Calculated properties

Q: What does SevenNet-0 (machine-learned potential) give for KTiSSe (Pmm2)?
A: The volume is 30.5 Å³/atom.

Q: What does LDA give for Pb2Si4CGe5 (P3m1) (at p = 3 GPa)?
A: The volume is 19.5 Å³/atom.

Q: What does MACE-MPA-0 (machine-learned potential) give for tin carbide (R3m)?
A: The volume is 16.1 Å³/atom.

Q: What does rev-vdW-DF2 give for SiSeCl2 (C2/m)?
A: The volume is 23.1 Å³/atom.

Q: What does r2SCAN give for Ru2GeSi (P4/mmm) (+2% isotropic strain within the (110) plane)?
A: The volume is 13.3 Å³/atom.

Task: estimate the r2SCAN result for CdHgZn2S4 (P3m1) (-1% isotropic strain within the (0001) plane).
Answer: volume 22.3 Å³/atom

Task: estimate the WC result for calcite-type zinc carbonate (+1% isotropic strain within the (0001) plane).
Answer: volume 9.4 Å³/atom
Experiment gives unstrained ZnCO3 (R-3c) a volume of 9.39 Å³/atom (diffraction).

Task: estimate the PBEsol result for K2PbIF6 (Fm-3m).
Answer: volume 23.0 Å³/atom

Task: estimate the PET-OMAD-S (machine-learned potential) result for Sn2Ge3Se3Te2 (R3m) ([010] axis strained uniaxially by +1.2%).
Answer: volume 25.4 Å³/atom

Task: estimate the MACE-MPA-0 (machine-learned potential) result for In2TaVO8 (Amm2) (-1.2% uniaxial strain along [010]).
Answer: volume 14.9 Å³/atom

Task: estimate the PET-OMAD-S (machine-learned potential) result for W3Al (Pm-3n).
Answer: volume 15.2 Å³/atom

Task: estimate the PBE result for ScSn3Si4 (Pm-3m).
Answer: volume 22.3 Å³/atom

Q: What does PBEsol give for Mg2SnTiO6 (P4/mmm)?
A: The volume is 11.9 Å³/atom.

Q: What does PBE give for Sc2AlGaN4 (Pm)?
A: The volume is 12.8 Å³/atom.

Q: What does GFN1-xTB (tight binding) give for rock salt boron phosphide?
A: The volume is 10.6 Å³/atom.
Measurements on BP (F-43m) find a volume of 11.77 Å³/atom (diffraction).

Task: estimate the PBE+U result for γ-CuI (F-43m).
Answer: volume 28.8 Å³/atom
In experiments on it, the volume is 29.08 Å³/atom (diffraction).